Computed values

We ran GGA-PBEsol on CdZn4S2Se3 (Imm2, #44) ((100)-plane biaxial strain: -3%) and found that its volume is 21.4 Å³/atom. We ran mBEEF on simple cubic barium bismuth oxide (under 8 GPa pressure) and found that its volume is 15.8 Å³/atom. In experiments on BaBiO3 (C2/m) at ambient pressure, the volume is 16.42 Å³/atom (diffraction). When Zr3AlN (Cmcm, #63) is calculated with SevenNet-0 (machine-learned potential), the volume is 17.7 Å³/atom. We ran GGA-PBEsol on Pb4BiSbBr2 (P2/m) and found that its volume is 32.9 Å³/atom. We ran r²SCAN on T-yttrium orthoniobate (under 6 GPa pressure) and found that its volume is 11.9 Å³/atom. As measured, YNbO4 (C2/c) at ambient pressure has a volume of 12.36 Å³/atom (diffraction). We ran SCAN on TeO3 (P6322) and found that its volume is 10.9 Å³/atom. Measurements on TeO3 (R-3c) find a volume of 11.35 Å³/atom (diffraction). When BaZrPd2Sb2 (P-3m1, #164) ((0001)-plane biaxial strain: -3%) is calculated with GGA-PBEsol, the volume is 23.3 Å³/atom. When NbCo3Ge2 (P4/mmm, #123) is calculated with GGA-PBEsol, the volume is 12.3 Å³/atom. When Hf2TiSiO8 (P2/m, #10) is calculated with PET-MAD-S 1.6 (machine-learned potential), the volume is 10.8 Å³/atom. We ran r2SCAN+D3(BJ) on CS2 (carbon bisulfide) (Pnma, #62) and found that its volume is 25.8 Å³/atom. We ran r2SCAN+D3(BJ) on W3MoS8 (Imm2, #44) ((010)-plane biaxial strain: -3%) and found that its volume is 17.1 Å³/atom. When VNi (P4/mmm, #123) (-0.5% [001] uniaxial strain) is calculated with MEAM (force field), the volume is 12.4 Å³/atom.